DFT results

SevenNet-0 (machine-learned potential) run on Rh₃Mg₂In (P4/mmm) finished: elastic stiffness constant C44 = 65.93 GPa, Poisson's ratio (Voigt–Reuss–Hill average) = 0.348, polycrystalline longitudinal elastic wave velocity v_l = 4.962 km s⁻¹, aggregate shear-wave velocity V_S = 2.393 km s⁻¹, Θ_D (elastic) = 319.1 K
GGA-PBEsol run on Ruddlesden-Popper Sr₂TiO₄, +1.5% uniaxial strain along [110] finished: strain energy = 1.783 meV atom⁻¹, uniaxial stress (+ tensile, − compressive) = 2.988 GPa
MEAM (force field) run on Fe₂Mn (Cmcm) finished: lowest q = 0 optical phonon frequency ν_opt (minus sign if imaginary) = 107.8 cm⁻¹
PET-OMat-S (machine-learned potential) run on BaCeGe₂ (Cmcm) finished: formation energy = -0.63 eV/atom
r2SCAN0 run on In₃Ga₃PAs₅ (R3), +1% uniaxial strain along [0001] finished: calculated minimum direct band gap = 1.357 eV
GFN1-xTB (tight binding) run on Si5Ge4Sn (Imm2) finished: Θ_D (elastic) = 350.3 K
r²SCAN run on ZrMnRhGe (F-43m) finished: electron band mass = 1.69 mₑ
optPBE-vdW run on TaCo₂ (Fd-3m), on the lattice of PuCo2 finished: net magnetic moment μ = 0.21 μ_B/atom
r²SCAN run on Sc₄Sb₃Se (Cmmm), +1% biaxial strain in the (001) plane finished: distance from selenium to the furthest atom in its first coordination sphere = 2.888 Å, relative change in the (001) interplanar spacing = -0.680 %
r²SCAN run on NaBe₂Zn₂P₃ (R3m), R3m order with 50% unlike pairs finished: formation energy = -0.35 eV/atom
HSE run on TlNO₂ (P3₁21), +2.4% biaxial strain in the (0001) plane finished: a-axis length = 5.822 Å, lattice parameter c = 7.359 Å, mass density = 5.774 g cm⁻³, mean nearest-neighbour (NN) spacing = 1.671 Å, shortest center-to-vertex distance in the Tl coordination polyhedron = 2.927 Å, distance from thallium to the furthest atom in its first coordination sphere = 3.375 Å; vs experiment: unstrained TlNO2 (P3121): a = 5.549, c = 7.323 Å (neutron powder diffraction); unstrained TlNO2 (Pm-3m): density 5.7 g/cm³ (298 K)
r2SCAN+rVV10 run on Ru3RhNiAl5 (P4mm) finished: atomic volume = 12.9 Å3/atom
PET-OMat-S (machine-learned potential) run on Rh4NiAl5 (P4/mmm) finished: formation energy = -0.99 eV/atom
DD-r2SCANH run on KBaP (F-43m), +2.4% biaxial strain in the (110) plane, other dimensions held finished: calculated minimum direct band gap = 2.318 eV
GGA-PBEsol run on MgGa₂SnN₄ (Pmm2) finished: Θ_D (elastic) = 524.7 K
r²SCAN run on PbSnZnSe₃ (I4mm) finished: a-axis length = 4.249 Å, lattice parameter c = 17.45 Å, mass density = 6.622 g cm⁻³, mean nearest-neighbour (NN) spacing = 2.593 Å, shortest center-to-vertex distance in the Zn coordination polyhedron = 2.444 Å, distance from zinc to the furthest atom in its first coordination sphere = 2.475 Å
HSE06+D3(BJ) run on C₅H₈N₄O₄ (Cc), at 6 GPa finished: atomic volume = 7.6 Å3/atom; vs experiment: C5H8N4O4 (Cc) at ambient pressure: volume 9.56 Å³/atom (293 K, diffraction)
HLE17 run on InGa₆N₄As₃ (R3m) finished: density of states within about 0.4 eV of the Fermi energy = 0.095 states/eV per atom
HSE run on Ba2SrO3 (Immm), Imm2 order finished: a-axis length = 3.812 Å, b-axis length = 5.411 Å, lattice parameter c = 11.53 Å, mass density = 5.728 g cm⁻³, mean nearest-neighbour (NN) spacing = 2.654 Å
r²SCAN run on NiPd₅Si₃ (I-4m2), -1.5% uniaxial strain along [100] finished: atomic volume = 14.8 Å3/atom
PET-OMat-S (machine-learned potential) run on Sc₃SbTe₂ (C2/m), Immm order finished: atomic volume = 25.7 Å3/atom
WC run on Ca₂AlBiO₆ (I4/m) (remark: doubtful: it includes the strain energy of another functional's geometry) finished: formation energy = -2.32 eV/atom
BEEF-vdW run on tetragonal InTe (I4/mcm), +0.8% uniaxial strain along [001] (remark: doubtful: the gap is so narrow that the bands may be crossed or inverted) finished: calculated energy band gap = 0.12 eV; vs experiment: unstrained InTe (I4/mcm): band gap 0.22 eV (polycrystal, optical absorption)
r²SCAN run on Mg3Nb6O11 (P-3m1), -0.75% biaxial strain in the (10-10) plane finished: atomic volume = 11.7 Å3/atom; vs experiment: unstrained Mg3Nb6O11 (P-3m1): volume 11.80 Å³/atom (diffraction)
HSE06+D3 run on SeOH2 (Pca21), at 4.5 GPa (remark: doubtful) finished: directionally averaged hole effective mass (harmonic mean) = 1.401 mₑ
GGA-PBEsol run on hexagonal ZnS, +2.4% shear strain between [1-100] and [11-20] finished: directionally averaged hole effective mass (harmonic mean) = 0.448 mₑ, strain energy = 1.141 meV atom⁻¹, shearing stress (τ) = 0.797 GPa; vs experiment: unstrained ZnS (P63mc): hole mass 0.49 m_e (in the basal plane, top)
GGA-PBEsol run on KInAs (C2/m) finished: atomic volume = 30.5 Å3/atom
r²SCAN run on CaInF₆ (Fm-3m), +1.5% biaxial strain in the (001) plane (remark: doubtful: the average over energy may be far from the value at the Fermi level itself, and can even change the other way) finished: density of states within about 0.2 eV of the Fermi energy = 1.763 states/eV per atom
HSE run on vacancy-ordered double perovskite Cs2TeBr6 (Fm-3m), +1.5% uniaxial strain along [001] finished: calculated energy band gap = 2.81 eV; vs experiment: unstrained Cs2TeBr6 (Fm-3m): optical gap 2.2 eV (optical)
r2SCAN+D3(BJ) run on C₄H₄TlI₃N₂ (P-1) finished: calculated minimum direct band gap = 2.202 eV
GGA-PBEsol run on PdNi₄Ag (F-43m) finished: atomic volume = 12.1 Å3/atom
PET-OMat-S (machine-learned potential) run on NiCuIn₂ (P-6m2) finished: bulk modulus B_0 = 79 GPa